DFT results

[HSE] KNiRhCl6 (P-31c): largest local spin magnetic moment μ_spin = 1.641 Bohr magnetons
[DFT-LDA] Ba2NiF6 (I4/mmm): largest local spin magnetic moment μ_spin = 1.668 Bohr magnetons [experimental value: ordered moment = 1.9 μB (tetragonal, for Ni, 4.2 K)]
[AM05] NaFeH3 (P63/mmc), moments alternating up-down-up-down: largest local spin magnetic moment μ_spin = 0.000 Bohr magnetons
[DFT-LDA] Ti2MnPd2CoAl2 (P-4m2) (remark: doubtful): largest local spin magnetic moment μ_spin = 0.000 Bohr magnetons
[r²SCAN] MgMn3Se2Te2 (P3m1): largest local spin magnetic moment μ_spin = 4.504 Bohr magnetons
[TPSS] MnGa2Se4 (manganese selenogallate) (I-4), +1% [001] uniaxial strain, lateral dimensions fixed: largest local spin magnetic moment μ_spin = 4.299 Bohr magnetons, E_strain = 0.318 meV/atom, σ (uniaxial, tension positive) = 0.493 GPa [experimental value: unstrained MnGa2Se4 (I-4): ordered moment = 4.8 μB (for Mn, neutron powder diffraction at 4.2 and 3 K)]
[GGA-PBEsol] RuCuF6 (P-31c), using the RuAgF6 cell parameters: largest local spin magnetic moment μ_spin = 1.589 Bohr magnetons
[HSE12s] Ba4CrCuF12 (C2/m): largest local spin magnetic moment μ_spin = 2.886 Bohr magnetons
[HSE] BeMn4Se3Te2 (Imm2) (remark: not the ground state): largest local spin magnetic moment μ_spin = 4.553 Bohr magnetons
[HSE] Hf2ZrMoSe8 (C2/m) (remark: doubtful: a missing or small moment may come from starting with too little spin, or none): largest local spin magnetic moment μ_spin = 0.000 Bohr magnetons
[M06-SX] CaPuO4 (R-3m): largest local spin magnetic moment μ_spin = 3.162 Bohr magnetons
[HSE] Ca2RuIrO6 (C2/m) (remark: doubtful): largest local spin magnetic moment μ_spin = 1.583 Bohr magnetons
[GGA-PBEsol] Pd9NiAg2 (P4/mmm), (001)-plane biaxial strain: -3%, cell clamped out of plane (remark: doubtful: the k-mesh, or the interpolation on it, may be too coarse): largest local spin magnetic moment μ_spin = 0.733 Bohr magnetons
[optB86b-vdW] Np2Te5 (P42/nmc) (remark: doubtful: the k-mesh, or the interpolation on it, may be too coarse): largest local spin magnetic moment μ_spin = 3.529 Bohr magnetons
[PBEsol+SOC] CdCr2GeO6 (R3): largest local spin magnetic moment μ_spin = 2.836 Bohr magnetons, maximum absolute local orbital moment = 0.033 Bohr magnetons
[optB88-vdW] MnCl2 (P4/nbm): largest local spin magnetic moment μ_spin = 4.413 Bohr magnetons
[mBEEF] La5V2O12 (C2/m), ferromagnetic configuration: largest local spin magnetic moment μ_spin = 0.574 Bohr magnetons
[HSE] MgNiSn2O6 (R3), spins alternating (10-10) planes: largest local spin magnetic moment μ_spin = 1.736 Bohr magnetons
[MS1] NaMoIn2F6 (Fm-3m): largest local spin magnetic moment μ_spin = 2.566 Bohr magnetons
[GGA-PBEsol] Cd3MnS3Se (Amm2), -1% equibiaxial strain in (001): largest local spin magnetic moment μ_spin = 4.250 Bohr magnetons, MCA energy (positive for easy-axis anisotropy) = -0.001 meV/atom, volumetric magnetocrystalline anisotropy Kmc (positive for easy axis, negative for easy plane) = -0.009 MJ/m³, orbital moment of the most magnetic element = 0.003 Bohr magnetons, E_strain = 0.754 meV/atom, avg. in-plane stress (+ = tension) = -0.479 GPa
[optB88-vdW] Cs4CrS4 (I-42m): largest local spin magnetic moment μ_spin = 1.770 Bohr magnetons
[HSEsol] V2Sn2S3Se5 (P3m1), spins ferromagnetic: largest local spin magnetic moment μ_spin = 1.424 Bohr magnetons
[revTPSS] Cs2LiCrH6 (P-3m1), spins alternating (10-11) planes: largest local spin magnetic moment μ_spin = 2.932 Bohr magnetons
[MS0] gamma-MnO2 (C2/m) (remark: not the ground state): largest local spin magnetic moment μ_spin = 2.743 Bohr magnetons [experimental value: MnO2 (P42/mnm): ordered moment = 2.34 μB (for Mn)]